Simulation summary

Compound & Space group & System & Functional & Remark & Result & experiment \\
\hline
rutile titanium dioxide & P4$_2$/mnm & uniaxial [001] strain of +1% & DFT-LDA & - & cell volume per atom 10.1 A^3/atom & unstrained TiO2 (P42/mnm): volume 10.39 Å³/atom (300 K, diffraction) \\
Fe$_2$CoPd & Cmmm & (010) biaxial strain, ε = +2% & DFT-LDA & - & magnetic moment per atom 1.83 μB per atom & - \\
SrAl$_2$ZrO$_6$ & P4/mmm & at 4 GPa & PET-MAD-S 1.6+D3(BJ) (machine-learned potential) & - & cell volume per atom 9.8 A^3/atom & - \\
K$_2$CoI$_4$ & P2$_1$/m & (001) biaxial strain, ε = +1.6% & optB88-vdW & - & maximum atom-resolved spin moment 2.332 μB & - \\
Hf$_3$GeO$_8$ & Pmmm & - & GGA-PBEsol & - & cell volume per atom 11.7 A^3/atom & - \\
PtNi3 & C2/m & +1% uniaxial strain along [001], other dimensions held & PET-OMat-S (machine-learned potential) & - & strain energy per atom 1.209 meV per atom; σ (uniaxial, tension positive) 3.198 GPa & - \\
BiAlO$_3$ & I4/mcm & - & r2SCAN meta-GGA & - & m$_e$* 0.24 mₑ & - \\
Ba2LaTaO6 & Pmm2 & at 2 GPa & MACE-MPA-0 (machine-learned potential) & - & cell volume per atom 18.3 A^3/atom & - \\
TaVCN & R3m & constrained to the TaNbCN lattice & GGA-PBE & - & density of states N(E) averaged over approximately E$_F$ ± 0.2 eV 0.495 states/eV per atom; average band velocity magnitude at E$_F$ 4.123 10⁵ m/s & - \\
hafnium titanate & I4$_1$/amd & - & WC & doubtful: it includes the strain energy of another functional's geometry & ΔH$_f$ -3.23 eV/atom & HfTiO4 (orthorhombic alpha-PbO2 type, disordered, Pbcn): formation enthalpy -2034 kJ/mol (powder, 298 K, oxide-melt solution calorimetry with tabulated oxide enthalpies) \\
Ga$_2$AlN$_3$ & P3m1 & at 6 GPa & GLLB-SC & - & orientationally averaged effective hole mass (harmonic average) 0.745 mₑ & - \\
HfMoN$_2$ & P$\bar{3}$m1 & - & r2SCAN meta-GGA & - & density of states N(E) averaged over approximately E$_F$ ± 0.2 eV 0.301 states/eV per atom & - \\
InAlN2 & P3m1 & +2% biaxial strain in the (0001) plane & GGA-PBE & - & cell parameter a 3.403 Å; lattice parameter c 5.447 Å; mass density 5.161 g/cm^3; mean nearest-neighbour distance 1.983 Å; minimum first-shell distance around N 1.883 Å; d$_{max}$ from N to its first coordination shell 2.212 Å & - \\
Co$_5$Pd$_3$SiGe$_3$ & P3m1 & constrained to the Co$_5$Ni$_3$SiGe$_3$ lattice & GGA-PBEsol & - & density of states N(E) averaged over approximately E$_F$ ± 0.4 eV 0.704 states/eV per atom; electron spin polarization in an energy window around E$_F$ -8.01 %; maximum atom-resolved spin moment 0.313 μB & - \\
Sc2InGaO6 & Cm & -1.2% biaxial strain in the (001) plane & SevenNet-0+D3(BJ) (machine-learned potential) & - & strain energy per atom 1.990 meV per atom; average in-plane stress (tensile positive) -2.262 GPa & - \\
KBiO$_2$ & P4mm & - & DFT-LDA & doubtful: the cell is unstable against strain in DFT & single-crystal elastic constant C11 67.45 GPa; single-crystal elastic constant C12 123.6 GPa; single-crystal elastic constant C13 29.68 GPa; single-crystal elastic constant C33 53.72 GPa; single-crystal elastic constant C44 28.56 GPa & - \\
VWO$_5$ & Amm2 & - & r2SCAN meta-GGA & doubtful: it includes the strain energy of another functional's geometry & ΔH$_f$ -2.35 eV/atom & - \\
AgFe$_5$O$_8$ & Pmna & - & r2SCAN meta-GGA & - & magnetic moment per atom 0.36 μB per atom & - \\
M'-yttrium tantalate & - & at 5 GPa & GGA-PBE & - & orientationally averaged effective hole mass (harmonic average) 1.905 mₑ & - \\
LiCo11O17 & R3m & - & PBE+U & - & cell parameter a 5.679 Å; lattice parameter c 35.21 Å & - \\
InSc$_2$AlN$_4$ & P3m1 & - & PET-OMAD-S (machine-learned potential) & - & frequency of the lowest Γ-point optical mode (negative values denote imaginary frequencies) 80.87 cm⁻¹ & - \\
ReGa2 & P63/mmc & - & GGA-PBEsol & - & mass density 11.40 g/cm^3; mean nearest-neighbour distance 2.487 Å; cell parameter a 3.469 Å; lattice parameter c 9.108 Å; mean distance d$_{avg}$ of the 3 nearest atoms from the Ga site 2.461 Å & - \\
CdZn$_4$O$_5$ & Cm & - & GGA-PBE & - & theoretical bandgap 0.53 eV & - \\
Hf$_2$GeSiO$_8$ & Cmm2 & shear strain of +1.8% between the [001] and [100] directions & HSE06@PBE & - & theoretical E$_g$ (direct) 4.689 eV & - \\
W$_4$S$_7$Se & Pm & uniaxial [010] strain of +0.5% & PBE+D3(BJ) & - & d$_{max}$ from Se to its first coordination shell 2.529 Å; strain averaged over the two transverse directions -0.085 % & - \\
zincblende zinc selenide & - & - & GGA-PBEsol & - & mass density 5.356 g/cm^3; mean nearest-neighbour distance 2.440 Å; cell parameter a 5.636 Å; mean distance d$_{avg}$ of the 4 nearest atoms from the Se site 2.440 Å & density 5.27 g/cm³ (zincblende), a = 5.669 Å (300 K) \\
NaAg2VF6 & P21/c & - & r2SCAN meta-GGA & - & maximum atom-resolved spin moment 1.860 μB & - \\
CaZrPd$_2$Pb & Cmmm & at 1 GPa & GGA-PBE & - & density of states N(E) averaged over approximately E$_F$ ± 0.2 eV 0.510 states/eV per atom & - \\
W$_3$MoS$_6$Se$_2$ & Imm2 & - & GFN1-xTB (tight binding) & - & compression modulus 58 GPa & - \\
nickel tungstate & Cmmm & moments aligned ferromagnetically & optB88-vdW & - & theoretical bandgap 0.00 eV & NiWO4 (wolframite, P2/c): band gap 2.97 eV \\
InBPSb & R3m & - & PBE+D3(BJ) & - & frequency of the lowest Γ-point optical mode (negative values denote imaginary frequencies) 63.96 cm⁻¹ & - \\
wurtzite cadmium telluride & P6$_3$mc & - & GGA-PBE & - & frequency of the lowest Γ-point optical mode (negative values denote imaginary frequencies) 28.12 cm⁻¹ & - \\